crystal, space group, case, observed, functional, remark, result
rhombohedral OSe₃Sr₄, R-3m, -, -, optPBE-vdW, without LO-TO splitting, maximum zone-center phonon frequency (no LO-TO splitting) 297 cm⁻¹
tetragonal scandium tantalum titanium phosphide ScTaTi₂P₂, I4mm, -, -, r2SCAN meta-GGA, -, resistivity ρ at 300 K 27.9 μΩ-cm
CaF2-type platinum dialuminide, -, "+2.4% strain along the [111] axis, no transverse cell relaxation", -, r2SCAN meta-GGA, -, mean nearest-neighbour (NN) spacing 2.572 Å; shortest Al–neighbor distance in the first coordination shell 2.572 Å; d_max from Al to its first coordination shell 2.595 Å
tetragonal rubidium potassium calcium hydride RbKCaH₄, I4mm, +3.6% [001]/[100] shear strain, -, RS-DDH, -, theoretical minimum direct band gap 6.003 eV
tetragonal PdCu₄ intermetallic, I4/m, -, -, DFT (PBEsol), -, average DOS within approximately ±0.2 eV of the Fermi level 0.325 states/eV per atom
Hf6TeSe3, Amm2, -, -, optB88-vdW, doubtful: it includes the strain energy of another functional's geometry, ΔEf -0.88 eV atom⁻¹
tetragonal CoAl₂Cu intermetallic, P4/mmm, -, -, r2SCAN meta-GGA, -, theoretical density 6.025 g/cc; mean nearest-neighbour (NN) spacing 2.485 Å; mean nearest-neighbour (NN) distance of aluminum for a coordination number of 12 2.625 Å
SrCuGaN, P4/nmm, -, -, optB88-vdW, -, mean atomic volume 17.7 Å^3/atom
Rb2Na2HfTe4, C222, -, -, r2SCAN meta-GGA, -, mean atomic volume 42.8 Å^3/atom
orthorhombic cobalt monosilicide, Pnma, -, -, DFT (PBEsol), -, mean atomic volume 11.3 Å^3/atom
orthorhombic Mg₂Cu₃Zn₃ intermetallic, Amm2, -, -, r2SCAN meta-GGA, -, resistivity ρ at 300 K 7.1 μΩ-cm
tetragonal ordered AlP₀.₄As₀.₆, I-4m2, at a pressure of 1.5 GPa, -, r2SCAN meta-GGA, -, length of lattice vector a 3.937 Å; unit-cell edge length c 27.79 Å; theoretical density 3.251 g/cc; mean nearest-neighbour (NN) spacing 2.404 Å; shortest As–neighbor distance in the first coordination shell 2.431 Å; d_max from As to its first coordination shell 2.432 Å
K2ZnSnBi2, P3m1, -, -, PET-MAD-S 1.6 (machine-learned potential), without LO-TO splitting, maximum zone-center phonon frequency (no LO-TO splitting) 173 cm⁻¹
orthorhombic CGe₅Sn₂, Cmm2, -, -, DFT (PBEsol), without LO-TO splitting, maximum zone-center phonon frequency (no LO-TO splitting) 485 cm⁻¹
tetragonal Zr₄IrGa intermetallic, I422, -, -, PET-OMat-S (machine-learned potential), -, mean atomic volume 20.2 Å^3/atom
tetragonal neodymium oxyfluoride, P4/nmm, -, "NdOF (R-3m): highest zone-centre phonon 431.6 cm⁻¹ (powder, 1.7 K, Raman)", MACE-MPA-0 (machine-learned potential), without LO-TO splitting, maximum zone-center phonon frequency (no LO-TO splitting) 506 cm⁻¹
monoclinic potassium tin hydride KSnH, P2₁/m, -, -, DFT (PBEsol), -, K0 16 GPa
cubic ordered TaGe₀.₂₅Sn₀.₇₅, P-43m, -, -, mBEEF, -, ΔEf 1.55 eV atom⁻¹
tetragonal TaMo₄ intermetallic, I4/m, +1.2% biaxial strain parallel to (001), -, DFT (PBEsol), -, lowest zone-centre optic mode frequency (negative when imaginary) 150.9 cm⁻¹
MgTe, P3m1, -, MgTe (F-43m): band gap 3.5 eV (quoted in the Experimental column of Table 1), PBE0+SOC, -, theoretical minimum direct band gap 3.702 eV
hexagonal ScHfTi₄ intermetallic, P-6, -, -, r²SCAN+SOC, -, theoretical VBM–CBM gap 0.00 eV
CuInGeS4, I-4, +3% biaxial strain in the (100) plane, -, DFT (PBEsol), doubtful, static relative permittivity 10.9
HfCoNiGa, Imm2, -, -, r2SCAN meta-GGA, "doubtful: the cells may be in different spin or electronic states, so their differences needn't come from the stated change", average DOS within approximately ±0.4 eV of the Fermi level 0.789 states/eV per atom
M'-LuTaO4, P2/c, -, -, r2SCAN meta-GGA, without LO-TO splitting, maximum zone-center phonon frequency (no LO-TO splitting) 823 cm⁻¹